Calculated properties

In experiments on ZrAl3 (I4/mmm) at ambient pressure, the volume is 17.26 Å³/atom (diffraction). We ran r2SCAN on L12 ZrAl3 [Pm-3m] (at 12 GPa) and found that its cell volume per atom is 16 Å³ per atom.